First-principles data

DFT-r2SCAN predicts that 21R-SiC (space group R3m) (+1.5% biaxial strain in the (11-20) plane) has a mean electron effective mass of 0.49 electron masses. Experiment gives unstrained SiC (α, P63mc) an electron mass of 0.6 m_e (averaged effective mass).
DFT (LDA) gives Ni4SiPd3 (space group Pm) (no spin) (remark: doubtful: it includes the strain energy of another functional's geometry) an energy relative to the ferromagnetic start of -0.34 meV per Ni atom.
DFT-PBEsol gives BaCaGe2O6 (space group P4/mmm) (on the lattice of BaCaSn2O6) (remark: doubtful) a density of states within about 0.2 eV of the Fermi level of 0.135 states/eV per atom.
PET-MAD-S 1.6 (machine-learned potential) gives Ge2N2O (space group Cmc21) (+0.5% biaxial strain in the (001) plane) a volume of 14 Å³ per atom. As measured, unstrained Ge2N2O (Cmc21) has a volume of 13.68 Å³/atom (diffraction).
PET-OMat-S+D3(BJ) (machine-learned potential) gives ordered Cd0.5Hg0.5Te (space group P3m1) an elastic constant C44 of 10.62 GPa, a Poisson's ratio (Hill average) of 0.359, a longitudinal speed of sound in a polycrystal of 2.910 km/s, a transverse speed of sound in a polycrystal of 1.363 km/s and an elastic Debye temperature of 139.7 K.
PET-MAD-S 1.6 (machine-learned potential) predicts that NaCsGeF6 (space group F-43m) has a bulk modulus of 29 GPa.
DFT-r2SCAN gives Ta3Ge (space group Pm-3n) (on the lattice of V3Ge) a density of states within about 0.2 eV of the Fermi level of 0.840 states/eV per atom.
DFT-PBEsol predicts that NaGaS2 (space group I4/mcm) has a bulk modulus of 36 GPa.
DFT (LDA) predicts that Ga2TeS (space group R-3m) has a lowest optical phonon at the zone centre (negative if imaginary) of 89.63 cm⁻¹.
PBE+U predicts that Bi2MnFeO6 (space group P21/c) has a lattice constant a of 5.480 Å, a lattice constant b of 5.894 Å, a lattice constant c of 9.451 Å and a β of the conventional cell of 125.3 °.
DFT-r2SCAN gives a sheet of Sc2Te3 an electron affinity of 4.8 eV.
DFT-PBE gives CsScCl4 (space group P42/nmc) (-1% biaxial strain in the (001) plane) a calculated smallest direct gap of 4.605 eV.
DFT (LDA) predicts that Cd4S2TeSe (space group P4mm) has a volume of 23 Å³ per atom.
DFT (LDA) predicts that VHfS4 (space group P2/m) (remark: doubtful: it includes the strain energy of another functional's geometry) has a formation energy of -1.3 eV per atom.
DFT-PBEsol predicts that InGa2AlSe6 (space group R3) has a volume of 23 Å³ per atom.
DFT-PBE predicts that ErNbO4 (space group I-4m2) has a formation energy of -3.0 eV per atom.
PET-OMAD-S (machine-learned potential) gives W3GeSi5 (space group Cm) (+1.5% uniaxial strain along [010]) a volume of 14 Å³ per atom.
DFT-PBE predicts that CsCl-type NiAl (at 4 GPa) has a volume of 12 Å³ per atom. In experiments on NiAl (Pm-3m) at ambient pressure, the volume is 11.96 Å³/atom (diffraction).
DFT-r2SCAN gives InGaAlSb3 (space group P3m1) (+3.6% uniaxial strain along [11-20]) (remark: doubtful: the gap is so narrow that the bands may be crossed or inverted) a calculated smallest direct gap of 0.149 eV.
DFT-PBEsol predicts that CuCd3Zn4O8 (space group Cm) has a density of states within about 0.4 eV of the Fermi level of 0.221 states/eV per atom, a spin polarisation near the Fermi level of -68.98 % and a largest spin moment on one atom of 0.556 μB.
AM05 gives W5Ge3Si7 (space group Fmm2) (-1% uniaxial strain along [100]) a density of states within about 0.4 eV of the Fermi level of 0.177 states/eV per atom.
GW (G0W0 from PBEsol) gives MgY2Se4 (space group P-6m2) a calculated smallest direct gap of 2.839 eV.
rSCAN predicts that NbP (space group P-6m2) has a mean Fermi velocity of 3.547 10⁵ m/s.
PET-OMat-S (machine-learned potential) gives Sc2InAlN4 (space group R-3m) (+1% uniaxial strain along [0001]) a volume of 11 Å³ per atom.